| compound | space group | system | theory | remark | result | observed |
|---|---|---|---|---|---|---|
| ilmenite-type zinc metasilicate | R-3 | - | MACE-MPA-0 (machine-learned potential) | - | elastic modulus C44 19.84 GPa | - |
| 2H-SiC | P63mc | started as wurtzite | PBE | doubtful: it includes the strain energy of another functional's geometry | E_f -0.2 eV/atom | SiC (phase not stated): formation enthalpy = -15 kcal/mol, or -0.325 eV/atom (298 K) |
| hcp yttrium | - | - | PBE | - | mass density 4.497 g/cm³; avg. NN distance r_NN 3.538 Å; lattice constant a 3.653 Å; c-axis lattice parameter 5.680 Å; average distance from the Y site to its 12 nearest neighbors 3.596 Å | density = 4.472 g/cm³ (hcp), a = 3.648, c = 5.732 Å (α, 298 K) |
| nickel diarsenide | C2/c | +1% uniaxial strain along [001] | PBE | - | volume 18 Å3/atom | unstrained NiAs2 (Pnnm): volume = 16.29 Å³/atom (diffraction) |
| ordered Hf0.25Zr0.25Ti0.5O2 | C2/m | -1% biaxial strain in the (100) plane | LAK | - | computed minimum direct band gap 2.704 eV | - |
| ordered Ba2Sb0.5As0.25P0.25 | Amm2 | - | rSCAN | doubtful: it includes the strain energy of another functional's geometry | E_f -1.0 eV/atom | - |
| tetragonal PTO | P4mm | +1% biaxial strain in the (110) plane | PBE | doubtful: it relaxed to a cell whose proportions differ from the given one's by over 8% | hole conductivity effective mass (directional harmonic mean) 0.585 mₑ; strain energy 1.428 meV per atom; direction-averaged in-plane stress σ_ip (positive for tension) 1.579 GPa | - |
| tetragonal Bi2Pd | - | -1.2% biaxial strain in the (001) plane | LDA | - | volume 24 Å3/atom | unstrained Bi2Pd (I4/mmm): volume = 24.46 Å³/atom (diffraction) |
| aluminum oxide | R3m | -1.5% uniaxial strain along [11-20] | PET-MAD-S 1.6 (machine-learned potential) | - | volume 9 Å3/atom | unstrained Al2O3 (R-3c): volume = 8.49 Å³/atom (298 K, diffraction) |
| rubidium auride | Pm-3m | - | r2SCAN | - | mass density 6.808 g/cm³; avg. NN distance r_NN 3.550 Å; lattice constant a 4.099 Å; average distance from the Rb site to its 8 nearest neighbors 3.550 Å | density = 6.78 g/cm³ (CsCl type), a = 4.093 Å (CsCl type) |
| Ga4AlP5 | Cm | - | GFN1-xTB (tight binding) | - | bulk modulus B_0 69 GPa | - |
| NbMoCo6 | P-6m2 | - | PBE | - | lattice constant a 5.132 Å; c-axis lattice parameter 4.116 Å; mass density 9.593 g/cm³; avg. NN distance r_NN 2.491 Å; min. Co–1NN distance 2.437 Å; first-shell Co bond distance (max.) 2.695 Å | - |